- tetragonal Na2La2Ti3O10 (I4/mmm), +1.5% biaxial strain parallel to (001): GGA-PBEsol unit-cell parameter a 3.886 angstrom, unit-cell parameter c 28.09 angstrom, density ρ 4.911 g/cm3, mean NN distance 2.005 angstrom, d_min(O–first shell) 1.738 angstrom, maximum distance from O to its first-shell neighbors 1.982 angstrom [observed: unstrained Na2La2Ti3O10 (I4/mmm): a = 3.835, c = 28.574 Å (diffraction)]
- hexagonal silicon(IV) oxide (SiO2) (P6322), +2.4% (0001) biaxial strain, out-of-plane dimension fixed: GGA-PBEsol (remark: doubtful) reciprocal of the direction-averaged inverse hole effective mass 1.656 mₑ
- tetragonal TaZr2N3 (I4/mmm), +3% uniaxial strain parallel to [100]: PET-MAD-S 1.6 (machine-learned potential) strain energy 7.822 meV atom⁻¹, σ_uniaxial (tensile > 0) 7.104 GPa
- tetragonal ordered AlP0.6As0.4 (I-4m2): GGA-PBEsol (remark: doubtful: it includes the strain energy of another functional's geometry) formation energy -0.51 eV atom⁻¹
- monoclinic ordered Ge0.5Si2.5N4 (Pm): LDA calculated band gap Eg 3.98 eV
- rhombohedral InNi2BiSb2 (R3m): PET-OMat-S (machine-learned potential) atomic volume 22.1 Å3/atom
- tetragonal lithium zinc nitride (LiZnN) (P42/mmc): LDA calculated band gap Eg 0.00 eV [observed: LiZnN (F-43m): band gap 1.98 eV (photoacoustic spectroscopy)]
- CsCl-type LaHg (Pm-3m), -1.5% biaxial strain in the (001) plane: r2SCAN+D4 electronic density of states near the Fermi level (within about 0.2 eV) 1.377 states/eV per atom, mean Fermi velocity ⟨vF⟩ 3.227 10⁵ m/s, strain energy 1.502 meV atom⁻¹, average in-plane stress (tensile positive) -0.662 GPa
- monoclinic ordered Ga0.25Al0.75N (Pm): GGA-PBE calculated min. direct gap 3.387 eV [observed: Ga0.25Al0.75N (alloy, wurtzite, P63mc): band gap 5.25 eV (film, 300 K, deep-UV photoluminescence)]
- cubic MnZn (Pm-3m): WC magnetic moment per atom 1.40 μB/atom
- hexagonal Co7Si4 (P-6m2): WC atomic volume 11.1 Å3/atom
- trigonal Ga4TeSe2S (P3m1): PBEsol+D3(BJ) calculated band gap Eg 0.51 eV
- tetragonal SnSi5 (I-4m2), in the GeSi5 lattice: GFN1-xTB (tight binding) (remark: without LO-TO splitting) highest optical phonon frequency at Γ 497 cm-1
- monoclinic Cd3SeTe2 (Cm), +1% uniaxial strain parallel to [001]: MACE-MPA-0 (machine-learned potential) strain energy 0.219 meV atom⁻¹, σ_uniaxial (tensile > 0) 0.207 GPa
- trigonal ordered Cd0.5Zn0.5Te (P3m1): optB88-vdW (remark: doubtful: it includes the strain energy of another functional's geometry) formation energy -0.51 eV atom⁻¹
- tetragonal ordered Sn0.125Si0.875 (P-4m2): GFN1-xTB (tight binding) atomic volume 23.0 Å3/atom
- tetragonal Pb2TiMnO6 (P4/mmm): LDA unit-cell parameter a 3.849 angstrom, unit-cell parameter c 7.624 angstrom, density ρ 9.017 g/cm3, mean NN distance 2.051 angstrom, d_min(O–first shell) 1.850 angstrom, maximum distance from O to its first-shell neighbors 1.962 angstrom
- CdTeMoO6, sheet: BLYP VBM depth below vacuum 7.88 eV
- orthorhombic MnSi12C2 (Imma): GGA-PBE unit-cell parameter a 7.617 angstrom, unit cell dimension b 10.32 angstrom, unit-cell parameter c 11.18 angstrom
- Ga2PAs (P-4m2): LDA Voigt–Reuss–Hill shear modulus 50.85 GPa, E_Hill 126.3 GPa, elastic stiffness constant C11 158.8 GPa, elastic stiffness constant C12 28.60 GPa, elastic stiffness constant C13 57.75 GPa
- monoclinic InGaAlP3 (Cc): GFN1-xTB (tight binding) atomic volume 23.1 Å3/atom
- triclinic Ca5V5O14 (P1): PBE+U largest on-site spin moment 2.060 μB
- trigonal ScInAlN3 (P3m1), -2.25% biaxial strain parallel to (10-10): LDA (remark: doubtful) strain energy 16.60 meV atom⁻¹
- rock-salt tin monocarbide: rev-vdW-DF2 atomic volume 13.7 Å3/atom